CaZn [Pnma, orthorhombic] / MACE-MPA-0 (machine-learned potential) / volume: 26.5 Å³/atom
CrW3C2N2 [P-6m2, hexagonal] / DFT (r2SCAN) / volume: 9.9 Å³/atom
K2CdGe [Cmcm, orthorhombic], P = 2 GPa / DFT (r2SCAN) / volume: 30.6 Å³/atom
Sc5Co4Ge [P4/mmm, tetragonal] / PET-OMat-S (machine-learned potential) / volume: 16.0 Å³/atom
CBrN [Pmmn, orthorhombic] / r²SCAN+D3(BJ)-ATM / volume: 22.0 Å³/atom
NiAu2Cu5 [Pmmm, orthorhombic] / SG4 / volume: 12.8 Å³/atom
La2CuP2O [C2/m], -1% biaxial strain in the (001) plane / MACE-MPA-0 (machine-learned potential) / volume: 19.8 Å³/atom
Ag3Te6BrCl2 [P1, triclinic], P = 6 GPa / DFT-PBEsol / volume: 24.0 Å³/atom
Ti3GaN2 [P63/mmc, hexagonal], P = 2.5 GPa / DFT-PBEsol / volume: 11.4 Å³/atom
V3Al2C2N3 [R3m, rhombohedral] / DFT (r2SCAN) / volume: 8.7 Å³/atom
SnGe [C2/m], -0.8% biaxial strain in the (001) plane / DFT-PBEsol / volume: 28.2 Å³/atom
rock-salt SrO [Fm-3m], +1% biaxial strain in the (110) plane / PET-OMAD-S (machine-learned potential) / volume: 17.0 Å³/atom [expt.: unstrained SrO (Fm-3m): volume 17.19 Å³/atom (298 K, diffraction)]